First-principles data

We ran HSE06 on NaLiZn4In2Te8 in P-4, tetragonal and found that its formation enthalpy is -0.66 eV atom⁻¹.
When lutetium tantalate (LuTaO4) in I4_1/a, tetragonal is calculated with r2SCAN, the formation enthalpy is -3.51 eV atom⁻¹.
When LaAuGe in P63mc is calculated with r2SCAN, the formation enthalpy is -0.98 eV atom⁻¹.
We ran r²SCAN+rVV10 on NaSr2SbS4 in Cm and found that its formation enthalpy is -1.64 eV atom⁻¹.
We ran r²SCAN+U on HfVO4 in P2_1/c, monoclinic and found that its formation enthalpy is -3.10 eV atom⁻¹.
We ran r²SCAN+U on NaVWO6 in F-43m, cubic and found that its formation enthalpy is -2.18 eV atom⁻¹.
When PbTi2GeO6 in R3 is calculated with r2SCAN, the formation enthalpy is -2.51 eV atom⁻¹.
We ran r2SCAN on Fe8Al18Si5 in R-3 and found that its formation enthalpy is -0.15 eV atom⁻¹.
We ran r²SCAN+rVV10 on Cs2NiTe2 in C2, monoclinic and found that its formation enthalpy is -0.81 eV atom⁻¹.
When YCo2Si2 in C2/m, monoclinic is calculated with r2SCAN, the formation enthalpy is -0.62 eV atom⁻¹.
When Mg3WO6 in P2_1/c, monoclinic is calculated with r²SCAN+U, the formation enthalpy is -2.66 eV atom⁻¹.
We ran r2SCAN on TiSn in P6_3/mmc, hexagonal and found that its formation enthalpy is -0.15 eV atom⁻¹.
When CsDySb2Te5 in Pnma is calculated with r²SCAN+rVV10, the formation enthalpy is -0.80 eV atom⁻¹.
We ran r2SCAN on ScHfN2 in I4_1/amd, tetragonal and found that its formation enthalpy is -2.12 eV atom⁻¹.
When Na2W2O5N in P4/mmm, tetragonal is calculated with r2SCAN, the formation enthalpy is -2.01 eV atom⁻¹.
We ran r²SCAN+U on Li16Hf8WMo7O48 in R3, rhombohedral and found that its formation enthalpy is -2.67 eV atom⁻¹.
We ran r²SCAN+rVV10 on willemite-II silicon nitride in I-43d, cubic and found that its formation enthalpy is -1.25 eV atom⁻¹. In the lab, Si3N4 (P63) shows a formation enthalpy of -828 kJ/mol (powder, 298.15 K, fluorine combustion calorimetry).
We ran r²SCANh on aluminum perrhenate (AlRe3O12) in R3m, rhombohedral and found that its formation enthalpy is -1.89 eV atom⁻¹.
When Bi6PoTe2 in P-3m1, trigonal is calculated with r²SCAN+D4, the formation enthalpy is -0.06 eV atom⁻¹.
We ran r2SCAN on ScW2C3 in P63/mcm and found that its formation enthalpy is -0.38 eV atom⁻¹.
We ran r2SCAN on Y2Pd2O5 in P4_2/m, tetragonal and found that its formation enthalpy is -2.42 eV atom⁻¹.
We ran r2SCAN on RbSrSb in P4/nmm and found that its formation enthalpy is -0.96 eV atom⁻¹.
We ran HSE06 on TiSi39C40 in Pm, monoclinic and found that its formation enthalpy is -0.26 eV atom⁻¹.
We ran r²SCAN+U on In3MoF6 in Fm-3m, cubic and found that its formation enthalpy is -2.11 eV atom⁻¹.